Computed values

Crystal, Space group, System, Method, Remark, Result, experiment
Fe6IrPtTi8, I4/mmm, -3% biaxial strain in the (110) plane, r²SCAN+rVV10, -, DOS near EF (about ±0.4 eV) 0.787 states/eV per atom, -
AgTi2, Cmcm, -, optB86b-vdW, -, magnetic moment per atom 0.08 μB/atom, -
Cs2CaMn2Te4, C2/m, on the lattice of Cs2CaCd2Te4, DFT-HSE06, -, calculated band gap Eg 2.36 eV, -
CoZn2Se2O9, P21/m, -, PBE+U, -, magnetic moment per atom 0.21 μB/atom, -
C11H24Cl6Al2Te2, P-1, -, rVV10, without LO-TO splitting, highest optical phonon frequency at Γ 3060 1/cm, -
InO7Ru2Y, Imma, -, DFT-PBEsol, not the ground state, magnetic moment per atom 0.19 μB/atom, -
C2N3Ti8, C2/m, at 12 GPa, DFT-PBEsol, -, calculated band gap Eg 0.00 eV, -
WAl2Mo2C5, R3m, -, DFT-PBEsol, -, DOS near EF (about ±0.2 eV) 0.372 states/eV per atom, -
Lu6Se5, C2/m, +1.6% biaxial strain in the (001) plane, DFT-HSE06, -, DOS near EF (about ±0.4 eV) 0.465 states/eV per atom, -
ordered Hf0.2Zr0.8N, I4/mmm, +1.2% biaxial strain in the (001) plane, DFT-r2SCAN, -, calculated band gap Eg 0.00 eV, -
GaBAs2, R3m, -, PET-OMat-S (machine-learned potential), -, "second-order elastic constant C44 46.10 GPa; Voigt-Reuss-Hill Poisson ratio ν_VRH 0.241; Vickers hardness predicted by an empirical model 7.915 GPa; longitudinal sound velocity vl (polycrystalline) 5.471 km s⁻¹; speed of sound (shear waves, polycrystal) 3.196 km s⁻¹; elastic Debye temperature θD 398.0 K", -
S4SnZr, P-4m2, -3% uniaxial strain along [001], vdW-DF2, -, mean atomic volume 25.5 A^3/atom, -
FePt6Zn, P4/mmm, -, DFT-r2SCAN, -, magnetic moment per atom 0.60 μB/atom, -
ScAl3S4F4, P3m1, on the lattice of Al3GaS4F4, r²SCAN+D3(BJ), -, bulk modulus K 40 GPa, -
CuPt7, Fm-3m, -1% uniaxial strain along [111], DFT-r2SCAN, -, DOS near EF (about ±0.2 eV) 1.170 states/eV per atom; elastic strain energy 1.185 meV per atom; uniaxial stress (tension positive) -2.590 GPa, -
BrCaO6Rh, P312, -, DFT-HSE06, -, E_form -0.82 eV atom⁻¹, -
ordered Ga0.5Al0.5As, P3m1, -, r²SCAN+SOC, -, average electron effective mass 0.13 mₑ, -
CSe2, Pa-3, -, rVV10, -, average electron effective mass 1.66 mₑ, -
Hf2S2Se4Sn, P3m1, on the lattice of SnPt2S2Se4, rev-vdW-DF2, -, DOS near EF (about ±0.2 eV) 0.090 states/eV per atom, -
sillimanite (Al2SiO5), Pnma, -, DFT-HSE06, -, calculated band gap Eg 7.09 eV, "band gap 9.1 eV (single crystal, XPS valence edge plus core-level electron energy loss onset)"
Hf5RhCo4, P4/mmm, -, MACE-MPA-0 (machine-learned potential), -, shear modulus (VRH average) 46.69 GPa; E_VRH 126.7 GPa; second-order elastic constant C11 203.6 GPa; second-order elastic constant C12 117.1 GPa; second-order elastic constant C13 122.9 GPa; second-order elastic constant C33 198.6 GPa, -
C8H5ClAs4, P-1, -, r²SCAN+D3(BJ), -, mean atomic volume 15.0 A^3/atom, -
BrOSb, P4/nmm, -, rev-vdW-DF2, -, mean atomic volume 20.0 A^3/atom, -
Ge2PbSnTi4, P2/m, -, DFT-HSE06, -, "DOS near EF (about ±0.2 eV) 0.330 states/eV per atom; shear modulus (VRH average) 31.67 GPa; E_VRH 86.13 GPa; Voigt-Reuss-Hill Poisson ratio ν_VRH 0.360; longitudinal sound velocity vl (polycrystalline) 4.512 km s⁻¹; speed of sound (shear waves, polycrystal) 2.112 km s⁻¹", -